Computed values

Co2 Zn1 (space group #139)
functional: DFT-HSE06
calculated electronic band gap: 0.00 eV

NiRuPt6 (space group C2/m)
functional: DFT-HSE06
calculated electronic band gap: 0.00 eV

Ba2 Cu1 P3 Zn2 (space group #194)
functional: DFT-HSE06
calculated electronic band gap: 0.52 eV

PtRhTe2 (space group R3m)
functional: r2SCAN+rVV10
calculated electronic band gap: 0.00 eV

B2 Mg2 Rh5 Zn1 (space group #127)
functional: DFT-r2SCAN
calculated electronic band gap: 0.00 eV

At1 Li2 Na3 O6 (space group #12)
functional: DFT-HSE06
calculated electronic band gap: 2.87 eV

C12H13NO2 (space group #4)
functional: DFT-HSE06
calculated electronic band gap: 5.31 eV

Be1 La3 S7 Sb1 (space group #173)
functional: DFT-r2SCAN
calculated electronic band gap: 1.78 eV

Ba2 Np2 O7 (space group #74)
functional: r2SCAN+U
calculated electronic band gap: 1.26 eV

Pa1 Rb3 S8 U3 (space group #166)
functional: DFT-HSE06
calculated electronic band gap: 0.40 eV

C14H6F8Si (space group #15)
functional: DFT-HSE06
calculated electronic band gap: 3.73 eV

Ag1 La2 (space group #140)
functional: DFT-r2SCAN
calculated electronic band gap: 0.00 eV

ScNbN2 (space group P63/mmc)
functional: DFT-HSE06
calculated electronic band gap: 0.43 eV

H4 La1 Rh1 (space group #71)
functional: DFT-r2SCAN
calculated electronic band gap: 0.71 eV

strontium chromate(VI) (SrCrO4) (space group #141)
functional: DFT-HSE06
calculated electronic band gap: 3.86 eV
experimental value: SrCrO4 (monazite-type, P21/c): band gap = 2.45 eV (optical absorption)

BaLuFe4O7 (space group P21)
functional: DFT-HSE06
calculated electronic band gap: 2.30 eV